Calculated properties

Compound  Symmetry  Case  measured  Functional  Remark  Result
Ge₄SnC₃  P3m1  (0001) biaxial strain, ε = +1.5%  -  DFT-r2SCAN  -  density of electronic states g(E) within roughly 0.2 eV on either side of the Fermi level 0.195 states/eV per atom
TaNbCr4  F-43m  -  -  DFT-r2SCAN  -  density of electronic states g(E) within roughly 0.2 eV on either side of the Fermi level 0.928 states/eV per atom
Ni₂SiAl  P4/mmm  -  -  DFT (LDA)  -  density of electronic states g(E) within roughly 0.2 eV on either side of the Fermi level 0.259 states/eV per atom; average Fermi velocity 7.977 10⁵ m/s
VAsI  -  two-dimensional structure  -  DFT-PBEsol  -  density of electronic states g(E) within roughly 0.2 eV on either side of the Fermi level 1.395 states/eV per atom; spin polarization ratio near the Fermi energy 99.75 %; max. atomic spin moment ms 1.153 Bohr magnetons
Sn₂SbTaO₆  Pmm2  -  -  DFT-PBE  -  density of electronic states g(E) within roughly 0.2 eV on either side of the Fermi level 0.226 states/eV per atom
FeCoNi2B2  Fmm2  +2.25% shear strain between [100] and [010]  -  DFT-PBEsol  -  density of electronic states g(E) within roughly 0.2 eV on either side of the Fermi level 0.931 states/eV per atom; spin polarization ratio near the Fermi energy -37.64 %; max. atomic spin moment ms 1.955 Bohr magnetons
BiPb  P6̄m2  -  -  WC  -  density of electronic states g(E) within roughly 0.2 eV on either side of the Fermi level 0.588 states/eV per atom; average Fermi velocity 10.91 10⁵ m/s
AgCuAl2  Pmm2  -  -  LDA (VWN)  -  density of electronic states g(E) within roughly 0.2 eV on either side of the Fermi level 0.248 states/eV per atom; average Fermi velocity 8.396 10⁵ m/s
Ga₂PdLi  Fm3̄m  fixed LiPdAl₂ cell  -  DFT-PBE  -  density of electronic states g(E) within roughly 0.2 eV on either side of the Fermi level 0.234 states/eV per atom; average Fermi velocity 10.47 10⁵ m/s
Cu₃Co₃V₂  C2/m  -3% axial strain in the [001] direction  -  DFT (LDA)  -  density of electronic states g(E) within roughly 0.2 eV on either side of the Fermi level 0.634 states/eV per atom
VRuCN  P3m1  -  -  DFT-r2SCAN  -  density of electronic states g(E) within roughly 0.2 eV on either side of the Fermi level 0.494 states/eV per atom
Nb₂VCN₂  P6̄m2  fixed TaNb₂CN₂ cell  -  DFT-r2SCAN  -  density of electronic states g(E) within roughly 0.2 eV on either side of the Fermi level 0.465 states/eV per atom
rock-salt CrN  Fm3̄m  -  ordered moment = 2.4 μB (for Cr, in the orthorhombic phase below the Néel point, by neutron diffraction)  DFT (LDA)  not the ground state  density of electronic states g(E) within roughly 0.2 eV on either side of the Fermi level 1.314 states/eV per atom; average Fermi velocity 2.169 10⁵ m/s; spin polarization ratio near the Fermi energy 66.92 %; max. atomic spin moment ms 2.057 Bohr magnetons
Pb3Si  R3m  -  -  DFT (LDA)  -  density of electronic states g(E) within roughly 0.2 eV on either side of the Fermi level 0.262 states/eV per atom; average Fermi velocity 6.113 10⁵ m/s; Voigt–Reuss–Hill shear modulus 17.83 GPa; isotropic Young's modulus in the Voigt–Reuss–Hill (VRH) scheme 46.90 GPa; c11 66.77 GPa; c12 29.96 GPa
NiAs-type ZrTe  -  -  -  DFT-r2SCAN  -  density of electronic states g(E) within roughly 0.2 eV on either side of the Fermi level 0.402 states/eV per atom
TiMoN2  P-6m2  -  -  DFT-PBEsol  -  density of electronic states g(E) within roughly 0.2 eV on either side of the Fermi level 0.343 states/eV per atom; average Fermi velocity 2.071 10⁵ m/s